Compound; Symmetry; System; Theory; Remark; Result; observed
BaCoS2O8; No. 148; -; r2SCAN meta-GGA; doubtful; hole effective mass mh* harmonically averaged over directions 7.358 m0; -
Ag2C2N2TeSe; No. 156; -; MGGAC; -; calculated direct gap Eg,dir 1.959 eV; -
intermetallic Ni9ZnBi2; No. 123; -; WC; -; magnetic moment per atom 0.03 μB/atom; -
zirconium titanium molybdenum nitride Zr2TiMoN4; No. 10; +3% biaxial strain in the (100) plane; r2SCAN meta-GGA; -; "D(E) averaged from about 0.2 eV below to about 0.2 eV above EF 0.326 states/eV per atom; strain energy Es 28.11 meV atom⁻¹; mean in-plane normal stress in the tension-positive convention 13.92 GPa"; -
Cu3AsS2Se2; No. 42; +2.4% biaxial strain in the (100) plane, other dimensions held; DFT (PBEsol); -; "D(E) averaged from about 0.2 eV below to about 0.2 eV above EF 0.360 states/eV per atom; strain energy Es 11.51 meV atom⁻¹; mean in-plane normal stress in the tension-positive convention 3.848 GPa"; -
radium bismuth oxide RaBi2O6; No. 162; on the lattice of RaSb2O6; DFT (PBEsol); -; hole effective mass mh* harmonically averaged over directions 2.035 m0; -
intermetallic Sr3Zn2Sn2; No. 71; -; DFT (PBEsol); -; formation enthalpy -0.52 eV per atom; -
gold silicide Au6Si; No. 166; -; SevenNet-l3i5 (machine-learned potential); -; "single-crystal elastic constant C11 121.5 GPa; single-crystal elastic constant C12 152.9 GPa; single-crystal elastic constant C13 108.9 GPa; single-crystal elastic constant C33 117.8 GPa; single-crystal elastic constant C44 -21.03 GPa"; -
FeNiTe; P-3m1; -; LDA (VWN); -; "D(E) averaged from about 0.2 eV below to about 0.2 eV above EF 0.757 states/eV per atom; spin polarization near the Fermi level -12.88 %; largest atomic spin magnetic moment 2.348 Bohr magnetons"; -
Sr2ZnGeN; P21/m; -; vdW-DF2; -; formation enthalpy -0.68 eV per atom; -
potassium lithium niobium oxide K3Li2Nb5O15; No. 127; +3% biaxial strain in the (110) plane; r2SCAN meta-GGA; -; CBM effective mass 0.55 m0; -
PtCuAl3; Imm2; -; PET-OMat-S (machine-learned potential); -; "G_VRH 30.88 GPa; E_Hill 85.46 GPa; Voigt-Reuss-Hill Poisson ratio ν_VRH 0.384; aggregate compressional wave velocity VP 4.607 km/s; shear sound speed (polycrystalline) 2.002 km/s; elastic-constant Debye temperature TD 275.2 K"; -
intermetallic MgZr6Al; No. 65; Cmmm order; PET-OMAD-S (machine-learned potential); -; bulk modulus B 83 GPa; -
samarium scandium silicide SmScSi; No. 139; +2.4% biaxial strain in the (100) plane; SevenNet-l3i5 (machine-learned potential); -; mean atomic volume 24.2 Å^3/atom; unstrained SmScSi (I4/mmm): volume 23.48 Å³/atom (diffraction)
Cr2Ta2C3; C2/m; -; r2SCAN meta-GGA; -; elastic-constant Debye temperature TD 585.9 K; -
radium nitride RaN2; No. 15; -; r2SCAN meta-GGA; -; mean atomic volume 20.2 Å^3/atom; -
molybdenum tungsten sulfide MoW3S8; No. 44; -1% uniaxial strain along [100]; r2SCAN+D3(BJ); -; mean atomic volume 17.8 Å^3/atom; -
intermetallic Sr6AgIn; No. 139; -1.5% uniaxial strain along [110]; DFT (PBEsol); -; "D(E) averaged from about 0.2 eV below to about 0.2 eV above EF 0.949 states/eV per atom; strain energy Es 0.820 meV atom⁻¹; tension-positive uniaxial stress -0.379 GPa"; -
intermetallic Ag2Co5Cu; No. 65; -; PET-OMat-S (machine-learned potential); -; "G_VRH 49.80 GPa; E_Hill 134.8 GPa; Voigt-Reuss-Hill Poisson ratio ν_VRH 0.353; aggregate compressional wave velocity VP 4.848 km/s; shear sound speed (polycrystalline) 2.309 km/s; elastic-constant Debye temperature TD 330.9 K"; -
Ca3PSb; No. 59; on the lattice of Sr3PSb; TASK; -; median photon energy hν for optical transitions 4.417 eV; -
In5Br4I; C2/m; -; DFT-LDA; -; calculated band gap Eg 1.10 eV; -
rubidium silver hafnium telluride Rb2Ag2HfTe4; No. 12; -; PET-OMat-S (machine-learned potential); -; mean atomic volume 32.7 Å^3/atom; -
intermetallic Fe5Co2Ni; No. 35; +1% uniaxial strain along [100]; DFT (PBEsol); -; "cell length a 2.838 angstrom; unit cell dimension b 3.910 angstrom; lattice parameter c 15.68 angstrom; theoretical density 8.700 g/cm³; ⟨dNN⟩ 2.410 angstrom; minimum first-shell distance around Fe 2.409 angstrom"; -
Sc4CSeS2; No. 2; +2.4% biaxial strain in the (001) plane, other dimensions held; r2SCAN meta-GGA; -; calculated band gap Eg 0.00 eV; -
C6H4BrNO; No. 14; -; HSE06+D3; -; mean atomic volume 12.4 Å^3/atom; volume 12.52 Å³/atom (290 K, diffraction)
C2N2Se3; Pnma; on the lattice of C2N2S3; PBE0; -; calculated band gap Eg 3.48 eV; -
silver cadmium indium sulfide AgCd2InS4; No. 121; -; PET-MAD-S 1.6+D3(BJ) (machine-learned potential); -; lowest ω_opt(Γ) (< 0 if imaginary) 34.72 cm^-1; -
InAlPAs; No. 8; -; r2SCAN meta-GGA; -; mean atomic volume 24.1 Å^3/atom; -
K2Sb2SSe3; No. 1; at 2 GPa; r2SCAN meta-GGA; -; CBM effective mass 0.35 m0; -
intermetallic WV4; No. 87; -1% biaxial strain in the (001) plane; r2SCAN meta-GGA; -; "D(E) averaged from about 0.2 eV below to about 0.2 eV above EF 1.333 states/eV per atom; strain energy Es 3.126 meV atom⁻¹; mean in-plane normal stress in the tension-positive convention -3.549 GPa"; -
In2Al4N5As; No. 156; -; HSE06 hybrid DFT; -; calculated band gap Eg 0.00 eV; -
C16H12N2O8PtS4; No. 2; -; HSE06+D3(BJ); "doubtful: the cell isn't fully relaxed; without LO-TO splitting"; highest Γ-point phonon frequency 3271 cm^-1; -